DFT results

When Ti4ZnSnN2 (space group P-6m2, hexagonal) is calculated with r²SCAN, the average volume per atom is 13.7 Å³/atom.
When C6H4CdN6O8Pb2 (space group C2/c, monoclinic) is calculated with r²SCAN+rVV10, the average volume per atom is 10.6 Å³/atom. As measured, it has a volume of 10.92 Å³/atom (293 K, diffraction).
When LiMn3S4F2 (space group P-3m1) is calculated with r²SCAN+rVV10, the average volume per atom is 15.8 Å³/atom.
We ran r²SCAN on MgAl5 (space group Amm2, orthorhombic) and found that its average volume per atom is 16.9 Å³/atom.
We ran r²SCAN on PtAu4 (space group I4/m, tetragonal) and found that its average volume per atom is 17.0 Å³/atom.
We ran r²SCAN on BaPt2ZnGa (space group I-4m2) and found that its average volume per atom is 21.1 Å³/atom.
We ran r²SCAN on MgAg7Ga2Sn2 (space group Cmmm, orthorhombic) and found that its average volume per atom is 19.0 Å³/atom.
When LaRhIrGa2 (space group P4/nmm, tetragonal) is calculated with r²SCAN, the average volume per atom is 18.9 Å³/atom.
We ran r²SCAN on Fe3Al (space group P4/mmm) and found that its average volume per atom is 12.2 Å³/atom.
We ran r²SCAN on NaPuS2 (space group R-3m) and found that its average volume per atom is 23.9 Å³/atom.
When CuSe3I (space group R-3m, rhombohedral) is calculated with r²SCAN+rVV10, the average volume per atom is 27.0 Å³/atom. In the lab, it shows a volume of 26.84 Å³/atom (293 K, diffraction).
We ran r²SCAN on UCr2Si2 (space group I4/mmm, tetragonal) and found that its average volume per atom is 17.0 Å³/atom. Measurements on UCr2Si2 (I4/mmm) find a volume of 16.09 Å³/atom (diffraction).